Calculated properties

tetragonal barium dioxide, without spin polarization by r²SCAN => ΔH_f -2.09 eV per atom [experiment: BaO2 (tetragonal, I4/mmm): formation enthalpy -630 kJ/mol (298 K)]
rubidium polyphosphate (RbPO3) [Cc] by HSE => ΔH_f -2.35 eV per atom [experiment: RbPO3 (P21/c): formation enthalpy -2.565 eV/atom (298.15 K, National Bureau of Standards evaluation of decomposition pressures)]
K2LiAlH6 [R-3m] by r²SCAN => ΔH_f -0.37 eV per atom
Sm4Tl3Si2 [Cmmm] by GGA-PBEsol => ΔH_f -0.59 eV per atom
V2BrCl7 [Pm] by r2SCAN+U+rVV10 => ΔH_f -1.17 eV per atom
V2P2O7 [C2/m] by r2SCAN+U => ΔH_f -2.46 eV per atom
K2Ni(CO3)2 [C2/m] by r²SCAN => ΔH_f -1.66 eV per atom
Na2(NH3)H2 [Cm] by r2SCAN+rVV10 => ΔH_f -0.27 eV per atom
Li2CrCl4 [C2/m] by GGA-PBE => ΔH_f -1.47 eV per atom
Pb2O(SO4) [C2/m] by r²SCAN => ΔH_f -1.53 eV per atom [experiment: formation enthalpy -1182 kJ/mol (298 K)]
BaCoOS [Cmcm] by r²SCAN => ΔH_f -1.81 eV per atom
Rb3Ag2AuP2 [C2/m] by r²SCAN => ΔH_f -0.47 eV per atom
La5Te3 [P63/mcm] by r2SCAN+rVV10 => ΔH_f -1.34 eV per atom
rubidium hexafluorotantalate(V) (RbTaF6) [Cmcm] by GGA-PBE => ΔH_f -3.27 eV per atom
ScTaMoO7 [P31c] by r²SCAN => ΔH_f -2.82 eV per atom
KMoF6 [P42/mcm] by GGA-PBE => ΔH_f -2.68 eV per atom [experiment: KMoF6 (phase not stated): formation enthalpy -2075 kJ/mol]